{"formula": "SbGa2P2As", "sg": "Imm2", "case": "-2% biaxial strain in the (100) plane", "xc": "PBE", "lattice parameter a [angstrom]": 3.960, "b lattice parameter [angstrom]": 13.83, "cell length c [angstrom]": 5.065, "density ρ [g cm⁻³]": 4.767, "average nearest-neighbour interatomic distance [angstrom]": 2.437, "minimum distance from P to its nearest neighbors [angstrom]": 2.333}
{"formula": "monoclinic C1 Ge8 Si7", "sg": "#8", "xc": "LDA", "lattice parameter a [angstrom]": 12.59, "b lattice parameter [angstrom]": 3.805, "cell length c [angstrom]": 13.21, "density ρ [g cm⁻³]": 4.212, "average nearest-neighbour interatomic distance [angstrom]": 2.265, "cell angle beta (conventional cell) [°]": 100.2}
{"formula": "tetragonal Ge1 Sb2 Te4", "sg": "#119", "case": "under an applied pressure of 1 GPa", "experimental value": "Ge1 Sb2 Te4 (stable, layered, R-3m) at ambient pressure: density = 6.467 g/cm³ (calculated from lattice parameters)", "xc": "PBE", "lattice parameter a [angstrom]": 6.061, "cell length c [angstrom]": 11.97, "density ρ [g cm⁻³]": 6.243, "average nearest-neighbour interatomic distance [angstrom]": 2.993, "minimum distance from Sb to its nearest neighbors [angstrom]": 3.031, "maximum distance from Sb to its first-shell neighbors [angstrom]": 3.057}
{"formula": "orthorhombic zirconium niobium ruthenium silicide Zr2NbRu3Si3", "sg": "#38", "case": "-3% [010] uniaxial strain", "xc": "PBEsol", "lattice parameter a [angstrom]": 3.746, "b lattice parameter [angstrom]": 10.88, "cell length c [angstrom]": 6.642, "density ρ [g cm⁻³]": 8.129, "average nearest-neighbour interatomic distance [angstrom]": 2.526, "minimum distance from Zr to its nearest neighbors [angstrom]": 2.725}
{"formula": "orthorhombic C4 Ge1 Si5", "sg": "#44", "case": "biaxially strained by -1.5% in the (001) plane", "xc": "r2SCAN", "lattice parameter a [angstrom]": 3.111, "b lattice parameter [angstrom]": 16.18, "cell length c [angstrom]": 4.642, "density ρ [g cm⁻³]": 3.711, "average nearest-neighbour interatomic distance [angstrom]": 1.932, "minimum distance from Ge to its nearest neighbors [angstrom]": 2.270}
{"formula": "Ti3Ni20B6", "sg": "Fm-3m", "experimental value": "a = 10.577 Å (Cr23C6 type (tau))", "xc": "PBE", "lattice parameter a [angstrom]": 10.51}
{"formula": "orthorhombic rubidium erbium iron arsenide RbErFe4As4", "sg": "#65", "xc": "PBE", "lattice parameter a [angstrom]": 5.629, "b lattice parameter [angstrom]": 11.16, "cell length c [angstrom]": 5.648}
{"formula": "tetragonal C1 Ge2 Mn2 Y1", "sg": "#123", "xc": "PBE", "lattice parameter a [angstrom]": 3.917, "cell length c [angstrom]": 5.456, "density ρ [g cm⁻³]": 7.063, "average nearest-neighbour interatomic distance [angstrom]": 2.253, "minimum distance from Mn to its nearest neighbors [angstrom]": 1.958, "maximum distance from Mn to its first-shell neighbors [angstrom]": 1.958}
{"formula": "monoclinic Fe-Co-Ni compound Fe3CoNi2", "sg": "#12", "case": "biaxially strained by +2% in the (001) plane", "xc": "PBE", "lattice parameter a [angstrom]": 8.020, "b lattice parameter [angstrom]": 3.674, "cell length c [angstrom]": 9.931, "density ρ [g cm⁻³]": 8.274, "average nearest-neighbour interatomic distance [angstrom]": 2.477, "minimum distance from Ni to its nearest neighbors [angstrom]": 2.480}
{"formula": "Ge2TeSe", "sg": "Pmc21", "xc": "rVV10", "lattice parameter a [angstrom]": 4.115, "b lattice parameter [angstrom]": 4.579, "cell length c [angstrom]": 11.71, "density ρ [g cm⁻³]": 5.296, "average nearest-neighbour interatomic distance [angstrom]": 2.668}
{"formula": "CoPdNi2Si8", "sg": "Cm", "xc": "r2SCAN", "lattice parameter a [angstrom]": 12.77, "b lattice parameter [angstrom]": 3.826, "cell length c [angstrom]": 6.700, "density ρ [g cm⁻³]": 5.215, "average nearest-neighbour interatomic distance [angstrom]": 2.317, "cell angle beta (conventional cell) [°]": 99.29}
{"formula": "BeAg2SiC2", "sg": "P-6m2", "xc": "rev-vdW-DF2", "lattice parameter a [angstrom]": 3.095, "cell length c [angstrom]": 9.268, "density ρ [g cm⁻³]": 5.979, "average nearest-neighbour interatomic distance [angstrom]": 2.060}
{"formula": "rutile SnO2", "case": "under an applied pressure of 4 GPa", "experimental value": "SnO2 (rutile, P42/mnm) at ambient pressure: a = 4.74, c = 3.19 Å; SnO2 (tetragonal, P42/mnm) at ambient pressure: density = 6950 kg/m³ (293 K)", "xc": "PBEsol", "lattice parameter a [angstrom]": 4.733, "cell length c [angstrom]": 3.205, "density ρ [g cm⁻³]": 6.970, "average nearest-neighbour interatomic distance [angstrom]": 2.048, "minimum distance from Sn to its nearest neighbors [angstrom]": 2.048, "maximum distance from Sn to its first-shell neighbors [angstrom]": 2.063}
{"formula": "tetragonal Cu-In-Sn compound CuInSn", "sg": "#107", "case": "under an applied pressure of 1 GPa", "xc": "r2SCAN", "lattice parameter a [angstrom]": 3.134, "cell length c [angstrom]": 12.47, "density ρ [g cm⁻³]": 8.056, "average nearest-neighbour interatomic distance [angstrom]": 2.827, "minimum distance from Cu to its nearest neighbors [angstrom]": 2.821, "maximum distance from Cu to its first-shell neighbors [angstrom]": 3.134}
{"formula": "monoclinic hafnium zirconium selenide HfZrSe4", "sg": "#11", "case": "-1% [100] uniaxial strain", "xc": "r2SCAN", "lattice parameter a [angstrom]": 7.273, "b lattice parameter [angstrom]": 3.964, "cell length c [angstrom]": 10.02, "density ρ [g cm⁻³]": 6.968, "average nearest-neighbour interatomic distance [angstrom]": 2.689, "minimum distance from Se to its nearest neighbors [angstrom]": 2.655}
{"formula": "hexagonal Sc-In compound Sc2In", "sg": "#194", "experimental value": "a = 5.05, c = 6.3 Å (powder)", "xc": "PBE", "lattice parameter a [angstrom]": 5.055, "cell length c [angstrom]": 6.287, "density ρ [g cm⁻³]": 4.888, "average nearest-neighbour interatomic distance [angstrom]": 2.993}